[DFT-r2SCAN] CaSnO2 [P21/c], no spin: V/N = 17.1 Å^3/atom
[DFT-r2SCAN] MoFeCsO5 [Pnma]: V/N = 21.1 Å^3/atom
[DFT-r2SCAN] CuYS2 [P3m1]: V/N = 20.2 Å^3/atom [measured: CuYS2 (Pnma): volume 21.06 Å³/atom (diffraction)]
[DFT-r2SCAN] HfNiYN3 [C2/m]: V/N = 11.5 Å^3/atom
[DFT-r2SCAN] Ru5FeTi2B2 [P4/mbm]: V/N = 12.3 Å^3/atom
[DFT-r2SCAN] InCu3 [C2/m], without spin polarization: V/N = 14.8 Å^3/atom
[r2SCAN+rVV10] Cr2IrSe5 [C2/c]: V/N = 18.5 Å^3/atom
[DFT-r2SCAN] MoCu3O3 [P4mm]: V/N = 12.9 Å^3/atom
[DFT-r2SCAN] SnTiO4 [Pmc21]: V/N = 12.4 Å^3/atom
[r2SCAN+rVV10] Cd3Pr2Sb4 [Pc]: V/N = 30.7 Å^3/atom
[DFT-r2SCAN] Cr6Ti5MgGe6 [Amm2]: V/N = 15.4 Å^3/atom
[DFT-r2SCAN] Ru2Ba2O7 [Ima2]: V/N = 14.1 Å^3/atom
[r2SCAN+rVV10] Ag2Ge2RuS5 [P21]: V/N = 19.6 Å^3/atom
[DFT-r2SCAN] GaAg3SiO5 [P21/c]: V/N = 13.7 Å^3/atom
[DFT-r2SCAN] Ag3PdGaO4 [P21/m]: V/N = 13.0 Å^3/atom
[DFT-r2SCAN] AgTmKO2 [P21/m]: V/N = 15.9 Å^3/atom
[r2SCAN+rVV10] Ta4TiSe2S6 [P63/mmc]: V/N = 18.4 Å^3/atom
[r2SCAN+U] CaFe8In4V2O24 [C2]: V/N = 12.6 Å^3/atom
[DFT-r2SCAN] Y3Si5 [P21/c], no spin: V/N = 20.2 Å^3/atom
[r2SCAN+rVV10] Ga2FeS5 [Pmn21]: V/N = 18.2 Å^3/atom
[r2SCAN+rVV10] PrZrCl7 [P42/mmc]: V/N = 37.2 Å^3/atom
[r2SCAN+rVV10] rock-salt germanium selenide [Fm-3m]: V/N = 21.9 Å^3/atom [measured: GeSe (Pnma): volume 22.57 Å³/atom (diffraction)]
[r2SCAN+U] CuVF4 [P1]: V/N = 12.3 Å^3/atom
[DFT-r2SCAN] Fe2ThB2 [I4/mmm], without spin polarization: V/N = 12.9 Å^3/atom